Computed values

DFT-r2SCAN predicts that SiC: 4H-SiC with 3 C added, in charge state +1, structure 2cd7c0 has a ΔE vs. initial structure of -1.87 eV.
DFT-r2SCAN gives a (10-11) slab of Al2SrSi2 [P-3m1] a work function φ of 3.5 eV.
DFT-r2SCAN gives Ca2TiO4 [P21/c] a net magnetic moment μ of 0.0 μB/atom.
DFT-r2SCAN predicts that a (111) slab of PbAuCa [F-43m] has an E_surf of 0.7 J m-2.
DFT-r2SCAN gives a (0001) slab of Al2Be3Co [R-3m] an adsorption energy E_ads of Cl at the r2SCAN level of -2.05 eV, an energy of adsorption of OH (r²SCAN meta-GGA) of -2.32 eV and a r²SCAN adsorption energy difference ΔE_Cl − ΔE_OH of 0.27 eV.
DFT-PBE gives AuLi2Ge [F-43m] a ΔE_f of -0.5 eV atom⁻¹.
DFT-r2SCAN gives B19 CdMg a net magnetic moment μ of 0.0 μB/atom.
VASP (PBEsol) gives SnO doped to 10^19.8 cm⁻³ with sodium and grown at 400 °C in 10^−3 bar of hydrogen with the anion chemical potential a fraction 1 of the way from the anion-poor to the anion-rich limit (remark: hydrogen from H2 or its compound with the anion, whichever gives it the lower chemical potential) a decimal logarithm of the hole number density per cubic centimetre of 19.87, an acceptor ionization energy E_A of 0.0606 eV and a chemical potential excess over saturation of 0.239 eV.
DFT-r2SCAN gives Mo5P4S [Amm2] a crystal density of 7.31 g/cm³, a cohesive energy per atom of 5.10 eV atom⁻¹ and a N(E_F) of 0.329 per eV per atom.
DFT-r2SCAN gives PtSr [P6_3/mmc] a ΔE_f of -0.9 eV atom⁻¹.
DFT-PBEsol predicts that CsLiWO4 [P31c] has a ΔE_f of -2.3 eV atom⁻¹.
Quantum ESPRESSO (PBE, equivalent core) gives the Si–Si dimer with its dangling bonds capped by –H (left) and –CH3 (right) a 2p core-level shift (CLS) of the right-hand silicon atom of 0.37 eV.
DFT-r2SCAN predicts that the (100) surface of Ba2Rh5B4 [C2/m] (remark: perhaps lowered by a distortion) has an E_surf of 0.9 J m-2.
DFT-r2SCAN predicts that TlPd2Ba3 [P-3m1] has a net magnetic moment μ of 0.0 μB/atom.
r²SCAN ΔSCF with a full core hole gives the Si dimer terminated by F on the left atom and H on the right at a strain of +2% a ΔBE(Si 2p, left atom) of 0.99 eV and a 2p core-level shift (CLS) of the right-hand silicon atom of 0.12 eV.
DD-RSH-CAM with spin-orbit coupling gives Zn3CdSe4 [P-43m] a calculated DD-RSH-CAM direct–fundamental gap difference E_g,dir − E_g of 0.00 eV.
HSE06, with the vacuum from r²SCAN+rVV10 predicts that a (10-1) slab of PbGeP2S6 [P2_1] has a HSE06 depth of the valence band maximum below the vacuum level of 6.26 eV and an EA (HSE06, most stable surface) of 3.63 eV.
DFT-r2SCAN predicts that a (11-21) slab of Ti6N2H [P-31m] has an E_surf of 2.0 J m-2.
Our DFT code (PBE-D3) predicts that Ag on B in FER-type silica with 4 Ge has a CO binding energy of 113 kJ/mol, a CO2 binding energy of 46.9 kJ/mol, a ρ_calc of 2.41 g/cm³ and a largest free sphere diameter of 3.2 Å.
VASP (PBEsol) predicts that a diamond (C) crystal grown at a temperature of 1700 °C with 10^19.3 boron atoms per cubic centimeter has a decimal logarithm of the hole number density per cubic centimetre of 18.13, an acceptor ionization energy E_A of 0.253 eV, a decimal logarithm of the solubility in atoms per cubic centimetre of 20.32 and a chemical potential excess over saturation of -0.873 eV.
DFT-r2SCAN predicts that KAsF6 [R-3] has a mean atomic volume of 14 Å³ per atom. In experiments on it, the volume is 14.17 Å³/atom (291 K, diffraction).
DFT-r2SCAN predicts that InNi4U [F-43m] has a mean atomic volume of 14 Å³ per atom.
an optimally tuned hybrid (PBE-based) gives Be4LaNaN4 [I422] a tuned short-range Hartree–Fock exchange fraction of 22.9 % and a spatial spread of the Wannier orbital on which the hybrid functional is tuned of 1.56 Å².
DFT-r2SCAN predicts that SiBS3 [P-3] has a net magnetic moment μ of 0.0 μB/atom.
DFT-r2SCAN gives hcp Pb [P63/mmc] a ΔE_f of 0.0 eV atom⁻¹.
a calculation of Eu²⁺'s light (r²SCAN+U ΔSCF and a learned potential's force constants for a structure that it relaxed and DFT didn't) predicts that NaLiIBr [P3m1] has an emission linewidth of Eu²⁺ at room temperature of 157 meV.
DFT-r2SCAN predicts that ScNaO2 [I4_1/amd] has a calculated E_g^dir of 4.07 eV.
DFT-r2SCAN predicts that RuThGe2 [Cmcm] has a crystal density of 9.99 g/cm³, an energy above the lowest-energy combination of other phases of 21 meV per atom, a cohesive energy per atom of 5.70 eV atom⁻¹ and a N(E_F) of 0.35 per eV per atom.
DFT-r2SCAN gives B2 RuSc [Pm-3m] a crystal density of 7.44 g/cm³, an energy above the lowest-energy combination of other phases of -34 meV per atom, a cohesive energy per atom of 5.71 eV atom⁻¹ and a N(E_F) of 0.77 per eV per atom. Experimentally, it has a density of 7.4 g/cm³ (B2).
r²SCAN+rVV10 predicts that a (110) slab of Ru2TiSc [Fm-3m] has an E_surf of 2.6 J m-2.
r²SCAN+rVV10 gives Rh2LaBaSi2 [P4mm] a crystal density of 5.93 g/cm³, an energy above the lowest-energy combination of other phases of 70 meV per atom, a cohesive energy per atom of 5.50 eV atom⁻¹ and a N(E_F) of 0.52 per eV per atom.
DFT-r2SCAN gives a (0001) slab of Ni7Lu3B2 [P6_3/mmc] (remark: on (0001), nearest to Ni) a r²SCAN co-adsorption energy of adjacent H2 fragments of -1.86 eV.